* orthorhombic B$_{5}$GaN$_{3}$P$_{3}$ [#38]: PBE+D3(BJ) (remark: without LO-TO splitting) top optical phonon 1573 cm⁻¹
* cubic molybdenum monocarbide [#225]: PW91 (remark: without LO-TO splitting) top optical phonon 369 cm⁻¹
* rock-salt rubidium fluoride: PET-MAD-S 1.6 (machine-learned potential) (remark: without LO-TO splitting) top optical phonon 160 cm⁻¹ [lab value: highest zone-centre phonon 156 cm⁻¹ (far-infrared reflection)]
* NbTeF2 [P4/mmm], +3.6% biaxial strain in the (001) plane, other dimensions held: GGA-PBEsol (remark: without LO-TO splitting) top optical phonon 376 cm⁻¹
* In2AsSb [P-4m2]: GGA-PBE (remark: without LO-TO splitting) top optical phonon 185 cm⁻¹
* α-tin [#227]: r²SCAN (remark: without LO-TO splitting) top optical phonon 190 cm⁻¹ [lab value: Sn (diamond cubic (alpha-Sn), Fd-3m): highest zone-centre phonon 198 cm⁻¹ (film, 300 K, Raman spectroscopy)]
* rhombohedral AsGa$_{2}$P [#160], at the lattice parameters of In$_{2}$PAs: GGA-PBEsol (remark: without LO-TO splitting) top optical phonon 264 cm⁻¹
* tetragonal SrZnO$_{2}$ (strontium zinc oxide) [#123]: GGA-PBE (remark: without LO-TO splitting) top optical phonon 470 cm⁻¹
* tetragonal PdTh$_{2}$ [#140]: MACE-MPA-0 (machine-learned potential) (remark: without LO-TO splitting) top optical phonon 124 cm⁻¹
* calcite-type indium borate: LDA (remark: without LO-TO splitting) top optical phonon 1246 cm⁻¹
* orthorhombic Na$_{2}$O$_{2}$Pt [#71]: GGA-PBE (remark: without LO-TO splitting) top optical phonon 529 cm⁻¹
* trigonal Cd$_{4}$Se$_{3}$Te [#156], uniaxial strain ∥ [0001]: +3%, transverse dimensions constant: r²SCAN (remark: without LO-TO splitting) top optical phonon 185 cm⁻¹
* Y2ScInN4 [P2/m], -1.5% biaxial strain in the (010) plane: GGA-PBEsol (remark: without LO-TO splitting) top optical phonon 587 cm⁻¹
* tetragonal GaGeS$_{4}$Sc [#119]: PET-MAD-S 1.6 (machine-learned potential) (remark: without LO-TO splitting) top optical phonon 327 cm⁻¹
* rhombohedral GaInN$_{4}$Y$_{2}$ [#160]: GGA-PBEsol (remark: without LO-TO splitting) top optical phonon 587 cm⁻¹
* antifluorite rubidium sulfide, -3% biaxial strain parallel to (001), zero out-of-plane strain: MACE-MPA-0 (machine-learned potential) (remark: without LO-TO splitting) top optical phonon 153 cm⁻¹